Crystal & Symmetry & System & Method & Remark & Result & experiment \\
\hline
Ga3 Mo3 Se11 W1 & #150 & - & r2SCAN & - & ε$_{∞}$ (r2SCAN) 9.92 & - \\
Nb4 Zn2 Zr3 & #139 & spin-orbit: if heavy & r2SCAN & - & α²F-weighted log-average phonon energy from r2SCAN, including any correction for SOC 13.5 meV; clean-limit London penetration depth (r2SCAN, with any spin-orbit correction) 60 nm; clean-limit coherence length (r2SCAN, with any SOC correction) 35 nm; relative spread of the superconducting gap over the Fermi surface (r2SCAN, with any SOC correction) 60 %; λ⟨ω²⟩ (r2SCAN, with any SOC correction) 238 meV²; defect-free depairing current density j$_{dp}$ 81 MA/cm² & - \\
C1 N4 Nb2 Ti3 & #164 & - & r2SCAN & - & ω$_{log}$ (r2SCAN) 31.5 meV; r2SCAN London penetration depth λ$_{L}$ in the clean limit 65 nm; intrinsic coherence length ξ$_{0}$ from r²SCAN 135 nm; r2SCAN superconducting gap anisotropy on the Fermi surface 55 %; electron–phonon coupling constant times mean square phonon energy in r2SCAN 817 meV² & - \\
B2 Ba1 Hf1 O6 & #148 & - & r²SCAN0 & - & computed min. direct gap 7.85 eV; density ρ 5.58 g cm⁻³; energy above the convex hull of competing phases -32 meV/atom & - \\
Os4 Ru4 Sn3 Ta4 Ti3 W12 & #65 & - & HSE06 & - & computed energy gap 0.00 eV & - \\
ternary skutterudite Co$_{2}$Sn$_{3}$Se$_{3}$ & - & (10$\bar{1}$1) surface plane, spin-paired calculation & r2SCAN & may be polar & surface energy γ 0.84 J/m2 & - \\
Ba1 Pt1 Si3 & #107 & - & r2SCAN & - & computed energy gap 0.00 eV & band gap = 0 eV (a metal, no gap) \\
Hf3Se2S & P-62m & - & r²SCAN+rVV10 & - & magnetization M 0.00 Bohr magnetons per atom & - \\